DFT results

| formula | space group | method | result | expt. |
|---|---|---|---|---|
| alpha-elemental tin | Fd-3m | PBEsol | maximum phonon frequency at Γ (simulation cell) 182.9 1/cm; Poisson's ratio from the Hill-averaged bulk and shear moduli 0.277; vL (polycrystal) 3.545 km/s; shear sound speed (polycrystalline) 1.969 km/s; Debye temperature ΘD from the average sound velocity 199.8 K | Debye temperature 210 K (gray); Sn (I41/amd): Poisson's ratio 0.36, longitudinal speed of sound 3380 m/s (293 K), transverse speed of sound 1.67 km/s (polycrystal, 295 K) |
| rock-salt potassium iodide | - | PBEsol | maximum phonon frequency at Γ (simulation cell) 107.7 1/cm; Poisson's ratio from the Hill-averaged bulk and shear moduli 0.286; vL (polycrystal) 2.521 km/s; shear sound speed (polycrystalline) 1.381 km/s; Debye temperature ΘD from the average sound velocity 130.7 K | Poisson's ratio 0.29 (polycrystal, 298 K), longitudinal speed of sound 2.623 km/s, transverse speed of sound 1.387 km/s (rock salt, single crystal, 298 K, Hill average of single-crystal constants, ultrasonic pulse), Debye temperature 132 K (cubic) |
| cubic TiFe | Pm-3m | PBEsol | maximum phonon frequency at Γ (simulation cell) 314.7 1/cm; Poisson's ratio from the Hill-averaged bulk and shear moduli 0.290; vL (polycrystal) 7.064 km/s; shear sound speed (polycrystalline) 3.840 km/s; Debye temperature ΘD from the average sound velocity 551.8 K | Debye temperature 529 K (CsCl type, Mossbauer lattice temperature from 78-295 K slope, bare Fe atom mass assumed, 57Fe Mossbauer recoil-free fraction) |
| cubic NaLi3O2 | Pn-3m | PET-OMAD-S (machine-learned potential) | maximum phonon frequency at Γ (simulation cell) 570.5 1/cm | - |
| hexagonal Al3BN4 | P6_3mc | PBEsol | maximum phonon frequency at Γ (simulation cell) 874.9 1/cm; mixing enthalpy with respect to P63mc AlN and P63mc BN 166.7 meV per atom | - |
| cubic NaLiSe | F-43m | PBEsol | maximum phonon frequency at Γ (simulation cell) 334.5 1/cm; mixing enthalpy with respect to Fm-3m Li2Se and Fm-3m Na2Se 57.86 meV per atom | - |
| zinc-blende beryllium selenide | F-43m | GFN1-xTB (tight binding) | maximum phonon frequency at Γ (simulation cell) 619.2 1/cm | - |
| cubic GaB3As4 | P-43m | PBEsol | maximum phonon frequency at Γ (simulation cell) 637.8 1/cm; mixing enthalpy with respect to F-43m GaAs and F-43m BAs 184.1 meV per atom | - |